Cs2PdH4 in P4_2/mnm
functional: HSE
calculated lowest direct bandgap: 4.22 eV

ThFeH6 in R-3m
functional: HSE
calculated lowest direct bandgap: 3.47 eV

CdGa2Se2S2 in C2
functional: HSE06+D3
calculated lowest direct bandgap: 2.85 eV
calculated density: 4.83 g cm⁻³
energy above the lowest-energy combination of other phases: 3 meV atom⁻¹

LiTaWO6 in R3
functional: HSE
calculated lowest direct bandgap: 4.50 eV

LiBe4AlN4 in P-3m1
functional: r²SCAN
calculated lowest direct bandgap: 6.01 eV

rubidium germanium chloride (RbGeCl3) in R3m
functional: HSE
calculated lowest direct bandgap: 2.04 eV
experiment: RbGeCl3 (P21/m): optical gap = 3.9 eV (powder, UV-visible absorption edge)

scheelite-type CaMoO4 in I41/a
functional: HSE
calculated lowest direct bandgap: 4.88 eV
experiment: band gap = 4.5 eV (tetragonal scheelite, single crystal, optical absorption)

BeGa2Te4 in I-4
functional: HSE
calculated lowest direct bandgap: 1.89 eV

CaLa2S3F2 in P4/nmm
functional: HSE
calculated lowest direct bandgap: 2.23 eV

Pb7PtI16 in P-1
functional: HSE
calculated lowest direct bandgap: 2.32 eV

ordered Sc0.5Al0.5N in P6_3mc
functional: HSE
calculated lowest direct bandgap: 4.59 eV

hafnium trisulfide (HfS3) in P2_1/m
functional: HSE
calculated lowest direct bandgap: 2.02 eV
experiment: HfS3 (monoclinic ZrSe3-type, P21/m): smallest direct gap = 2.3 eV (nanostructure, UV-vis-NIR absorption)

CsHf2N3 in P-3m1
functional: r2SCAN+rVV10
calculated lowest direct bandgap: 2.17 eV

SrOsO5 in P2_1/c
functional: HSE
calculated lowest direct bandgap: 2.59 eV

CrTiO5 in P-1
functional: HSE
calculated lowest direct bandgap: 3.64 eV

Na2SnS3 in C2/m
functional: HSE
calculated lowest direct bandgap: 2.77 eV

zinc cyanamide (ZnCN2) in I-42d
functional: HSE
calculated lowest direct bandgap: 5.34 eV

magnesium sulphate (MgSO4) in R-3c
functional: HSE
calculated lowest direct bandgap: 7.56 eV

BeTe in F-43m
functional: HSE
calculated lowest direct bandgap: 4.47 eV
calculated density: 5.07 g cm⁻³
energy above the lowest-energy combination of other phases: -500 meV atom⁻¹
experiment: smallest direct gap = 4.1 eV (298 K), density = 5.09 g/cm³ (zincblende, calculated density)

Rb2Pt3S4 in Fmmm
functional: HSE
calculated lowest direct bandgap: 2.58 eV

Ce4H(NH2)3N4 in Cm
functional: GGA-PBEsol
calculated lowest direct bandgap: 1.34 eV

Na5Pb2Cl13 in P-1
functional: HSE
calculated lowest direct bandgap: 2.31 eV

Cs2PtI4 in P4/mmm
functional: HSE
calculated lowest direct bandgap: 2.53 eV

UWO6 in Amm2
functional: HSE
calculated lowest direct bandgap: 3.33 eV

Li2BeCl4 in Fd-3m
functional: r²SCAN
calculated lowest direct bandgap: 6.41 eV

Sr2NiCoO6 in P-3m1
functional: r2SCAN+U
calculated lowest direct bandgap: 1.67 eV

Cs3YF6 in Fm-3m
functional: HSE
calculated lowest direct bandgap: 7.88 eV

Cu2BeSiS4 in Pnma
functional: HSE
calculated lowest direct bandgap: 2.78 eV

BeGaAlTe4 in I-4
functional: HSE
calculated lowest direct bandgap: 2.35 eV

gallium(II) sulfide (GaS) in R3m
functional: HSE06+D3
calculated lowest direct bandgap: 2.71 eV
calculated density: 4.06 g cm⁻³
energy above the lowest-energy combination of other phases: -86 meV atom⁻¹
experiment: GaS (P63/mmc): smallest direct gap = 2.83 eV (single crystal, 298 K, E0 reflection peak at zone centre, possibly excitonic, same for both polarizations), density = 3.86 g/cm³ (298 K)

Bi2O2Te in I4/mmm
functional: HSE
calculated lowest direct bandgap: 1.66 eV

MgAu2I4 in I4_1/a
functional: HSE
calculated lowest direct bandgap: 3.02 eV